Computed values

formula & space group & case & functional & remark & result & experiment \\
\hline
TaSiC$_2$ & No. 156 & - & DFT-PBEsol & - & density of states within about 0.4 eV of the Fermi level 0.315 states/eV per atom & - \\
CaNb2O6 & Fm-3m & - & SevenNet-0 (machine-learned potential) & - & volume 14.1 Å³/atom & CaNb2O6 (Pbcn): volume 12.41 Å³/atom (diffraction) \\
V$_3$Mn$_3$Ga$_2$N$_2$ & No. 115 & (110) biaxial strain, ε = -0.5% & DFT-PBE & - & lattice constant a 3.876 Å; lattice constant c 7.688 Å; density 6.974 g/cm³; mean distance to the nearest neighbour 2.077 Å; shortest distance from Ga to its first shell of neighbours 2.664 Å; longest distance from Ga to its first shell of neighbours 2.797 Å & - \\
PtPdNi$_2$Si$_4$ & No. 6 & (001) biaxial strain, ε = +2.4% & DFT (r2SCAN) & - & computed band gap 0.00 eV & - \\
YCu$_4$Al$_8$ & No. 139 & - & DFT-PBEsol & - & lattice constant a 8.731 Å; lattice constant c 5.090 Å; density 4.784 g/cm³; mean distance to the nearest neighbour 2.617 Å; shortest distance from Y to its first shell of neighbours 3.033 Å; longest distance from Y to its first shell of neighbours 3.339 Å & a = 8.72, c = 5.16 Å (CeMn4Al8 type) \\
CaZrO$_3$ & No. 8 & (010) biaxial strain, ε = -0.8% & MACE-MPA-0 (machine-learned potential) & - & energy relative to the unstrained cell 0.865 meV/atom; mean in-plane stress, positive in tension -1.327 GPa & - \\
ordered GaP$_{0.875}$As$_{0.125}$ & No. 216 & (111) biaxial strain, ε = +2.25% & HSE06@PBE & - & computed smallest direct gap 1.676 eV & - \\
HfSi$_2$O$_6$ & No. 21 & - & SevenNet-l3i5 (machine-learned potential) & - & volume 17.2 Å³/atom & - \\
rock-salt ScN & - & +3% uniaxial deformation along [001] & RPBE & doubtful: so small a gap may close between the k-points & computed band gap 0.03 eV & unstrained ScN (rock salt, Fm-3m): band gap 1.2 eV (ARPES) \\
ordered AlAs$_{0.5}$P$_{0.5}$ & No. 115 & - & PET-OMat-S+D3(BJ) (machine-learned potential) & without LO-TO splitting & highest zone-center phonon 422 cm-1 & - \\
PdPtSi$_2$ & No. 31 & - & DFT-PBE & - & volume 15.2 Å³/atom & - \\
MnCr$_2$O$_4$ & No. 216 & at the lattice parameters of MnAl$_2$O$_4$ & DFT-PBEsol & - & mean distance to the nearest neighbour 1.945 Å; mean distance from the Cr site to its 6 nearest neighbours 1.952 Å & - \\
InAl3P4 & P3m1 & +3% biaxial strain in the (11-20) plane & rSCAN & - & electron effective mass 0.41 m_e & - \\
ordered Mo$_{0.5}$W$_{0.5}$Co$_3$ & No. 187 & - & PET-OMat-S (machine-learned potential) & - & volume 11.5 Å³/atom & - \\
tetragonal La$_2$CoO$_4$ & No. 139 & ε = +2% along [100], all other strain components zero & PET-OMat-S (machine-learned potential) & - & energy relative to the unstrained cell 2.957 meV/atom; uniaxial stress, positive in tension 3.363 GPa & - \\
Tl2Ga2S3Se & Pm & - & DFT-PBE & - & density 5.940 g/cm³; mean distance to the nearest neighbour 2.501 Å; lattice constant a 4.966 Å; lattice constant b 3.928 Å; lattice constant c 10.37 Å; β of the conventional cell 90.67 ° & - \\
InGaSe2 & R3m & +1% biaxial strain in the (0001) plane & PBEsol+D3 & - & energy relative to the unstrained cell 1.296 meV/atom; mean in-plane stress, positive in tension 0.914 GPa & - \\
ordered InTe$_{0.5}$Se$_{0.25}$S$_{0.25}$ & No. 6 & - & HSE06@PBE & - & computed band gap 0.85 eV & - \\
ZrO2 & P42/nmc & +1.5% biaxial strain in the (110) plane & rigid-ion Morse (force field) & doubtful & volume 11.3 Å³/atom & unstrained ZrO2 (P42/nmc): volume 11.16 Å³/atom (diffraction) \\
InGaAsSb & Pmm2 & +1.6% biaxial strain in the (100) plane & DFT-PBEsol & - & volume 29.0 Å³/atom & - \\
cubic Y2O3 & Ia-3 & - & SevenNet-0 (machine-learned potential) & - & formation energy -3.59 eV/atom & formation enthalpy -1906.7 kJ/mol \\
MnCo & P4/mmm & -2% biaxial strain in the (110) plane & DFT-PBEsol & - & lattice constant a 2.413 Å; lattice constant c 3.399 Å; density 9.559 g/cm³; mean distance to the nearest neighbour 2.384 Å; shortest distance from Co to its first shell of neighbours 2.384 Å; longest distance from Co to its first shell of neighbours 2.432 Å & - \\
RuCo$_2$NiSi$_8$ & No. 65 & (001) biaxial strain, ε = -2% & DFT-PBEsol & - & density of states within about 0.4 eV of the Fermi level 0.315 states/eV per atom; energy relative to the unstrained cell 9.716 meV/atom; mean in-plane stress, positive in tension -6.061 GPa & - \\
γ-TiH & No. 131 & - & optB86b-vdW & doubtful: it includes the strain energy of another functional's geometry & formation energy -0.39 eV/atom & - \\